Simulation summary

[PET-MAD-S 1.6 (machine-learned potential)] Co₂Al₅ (C2/m, no. 12): volume per atom = 13.4 Å3/atom [lab value: Co2Al5 (P63/mmc): volume 13.67 Å³/atom (diffraction)]
[PBE+D3(BJ)] ordered Zn₀.₅Cd₀.₅SnO₃ (R3, no. 146): volume per atom = 12.4 Å3/atom
[PBEsol] MnP-type NiSi: volume per atom = 11.8 Å3/atom [lab value: volume 12.09 Å³/atom (diffraction)]
[AM05] RbLi4La (P6/mmm): volume per atom = 35.3 Å3/atom
[PBE] InGaAsSb (P3m1): volume per atom = 30.0 Å3/atom
[MACE-MPA-0 (machine-learned potential)] CuAu-ordered Ga2SbAs (P-4m2): volume per atom = 26.7 Å3/atom
[PET-OMat-S (machine-learned potential)] MgPb (C2/m, no. 12): volume per atom = 26.8 Å3/atom
[SevenNet-l3i5 (machine-learned potential)] Ti₂VCN₂ (P3m1, no. 156): volume per atom = 9.4 Å3/atom